Task: estimate the rev-vdW-DF2 result for CoBrI in No. 160.
Answer: volume 25.6 Å³/atom

Task: estimate the PET-OMat-S (machine-learned potential) result for W4ZrN5 in No. 87 (at p = 3 GPa).
Answer: volume 10.7 Å³/atom

Task: estimate the LAK result for Co3Ni2Si10 in No. 139.
Answer: volume 12.8 Å³/atom

Task: estimate the DFT (PBEsol) result for TaNb4N5 in No. 187 (biaxial ε_∥ = +0.5%, (0001) plane).
Answer: volume 10.7 Å³/atom

Q: What does MACE-MPA-0 (machine-learned potential) give for ilmenite MgSnO3 (R-3 ordered phase, 25% dissimilar pairs)?
A: The volume is 11.7 Å³/atom.

Task: estimate the DFT (PBE) result for Cs4BiNbCl12 in No. 166.
Answer: volume 36.8 Å³/atom

Q: What does DFT (PBE) give for MnFePtNi in No. 47 (remark: not the ground state; doubtful: it relaxed to a cell whose proportions differ from the given one's by over 8%)?
A: The volume is 13.2 Å³/atom.

Q: What does MACE-MPA-0 (machine-learned potential) give for Cs4PtNiH4 in No. 123?
A: The volume is 27.5 Å³/atom.

Task: estimate the r2SCAN meta-GGA result for CePd2Ga2 in No. 129.
Answer: volume 18.9 Å³/atom

Q: What does DFT (PBEsol) give for WNb6 in No. 69 (ε_[100] = +2.4%, uniaxial)?
A: The volume is 17.3 Å³/atom.

As measured, unstrained SrF2 (Fm-3m) has a volume of 15.54 Å³/atom (diffraction).
Q: What does PBE+D3(BJ) give for cubic SrF2 in No. 225 (biaxial ε_∥ = +1%, (001) plane)?
A: The volume is 16.7 Å³/atom.

Q: What does GFN1-xTB (tight binding) give for Ga4AlP4As in No. 44?
A: The volume is 22.4 Å³/atom.

When SiO2 (P3221) is measured, the volume is 12.56 Å³/atom (diffraction).
Task: estimate the DFT-LDA result for quartz (SiO2) in No. 154.
Answer: volume 11.6 Å³/atom

When AgGaSe2 (I-42d) is measured, the volume is 24.42 Å³/atom (diffraction).
Task: estimate the MACE-MPA-0 (machine-learned potential) result for chalcopyrite AgGaSe2.
Answer: volume 25.8 Å³/atom

Q: What does DFT (PBEsol) give for NaCuZnTe2 in No. 115?
A: The volume is 24.9 Å³/atom.

Q: What does PET-OMat-S (machine-learned potential) give for Li2BiNbO6 in No. 38 (ε_[010] = -1.5%, uniaxial)?
A: The volume is 15.3 Å³/atom.

Task: estimate the PET-OMat-S (machine-learned potential) result for Ge3Si in P63mc.
Answer: volume 22.9 Å³/atom

Task: estimate the PET-MAD-S 1.6 (machine-learned potential) result for Nb4CN3 in No. 12 (C2/m configuration).
Answer: volume 10.9 Å³/atom

Q: What does SevenNet-0 (machine-learned potential) give for PbCaTi2O6 in No. 123 (at p = 8 GPa)?
A: The volume is 11.6 Å³/atom.

Task: estimate the MACE-MPA-0 (machine-learned potential) result for Ni2InAs in Pmn21.
Answer: volume 15.5 Å³/atom

Q: What does MACE-MPA-0+D3(BJ) (machine-learned potential) give for MgZn5O6 in No. 8 (biaxial ε_∥ = -1.5%, (001) plane)?
A: The volume is 12.0 Å³/atom.

Q: What does rev-vdW-DF2 give for CrSBr in No. 59 (NSP calculation)?
A: The volume is 18.5 Å³/atom.

Experimentally, unstrained KBe2BO3F2 (R32) has a volume of 11.78 Å³/atom (diffraction).
Task: estimate the DFT (PBEsol) result for KBe2BO3F2 in No. 155 (ε_[11-20] = +0.8%, uniaxial).
Answer: volume 11.9 Å³/atom

Experimentally, HgF2 (Fm-3m) at ambient pressure has a volume of 14.17 Å³/atom (diffraction).
Task: estimate the SevenNet-l3i5+D3(BJ) (machine-learned potential) result for cubic HgF2 (at p = 10 GPa).
Answer: volume 13.4 Å³/atom

Task: estimate the DFT (PBEsol) result for FeNiO2 in No. 123.
Answer: volume 9.2 Å³/atom

When unstrained HgCl (I4/mmm) is measured, the volume is 27.35 Å³/atom (diffraction).
Q: What does r2SCAN+D3(BJ) give for calomel (HgCl) (biaxial ε_∥ = -1%, (100) plane)?
A: The volume is 27.2 Å³/atom.

Task: estimate the r2SCAN meta-GGA result for Cd4ZnO5 in I4/m.
Answer: volume 12.4 Å³/atom

Q: What does PET-OMAD-S (machine-learned potential) give for Sc2AlP3 in No. 187 (at p = 2.5 GPa)?
A: The volume is 17.4 Å³/atom.

In experiments on unstrained LuTaO4 (P2/c), the volume is 11.92 Å³/atom (diffraction).
Q: What does DFT (PBEsol) give for M'-LuTaO4 in P2/c (+3% biaxial strain in the (001) plane)?
A: The volume is 12.3 Å³/atom.

Q: What does PET-MAD-S 1.6 (machine-learned potential) give for InGaN2 in No. 156 (biaxial ε_∥ = +0.5%, (10-10) plane)?
A: The volume is 13.5 Å³/atom.

Q: What does MACE-MPA-0 (machine-learned potential) give for CeLaRu4 in No. 216?
A: The volume is 18.4 Å³/atom.

Task: estimate the r2SCAN meta-GGA result for Sr2CaHf3O9 in P4/mmm.
Answer: volume 13.8 Å³/atom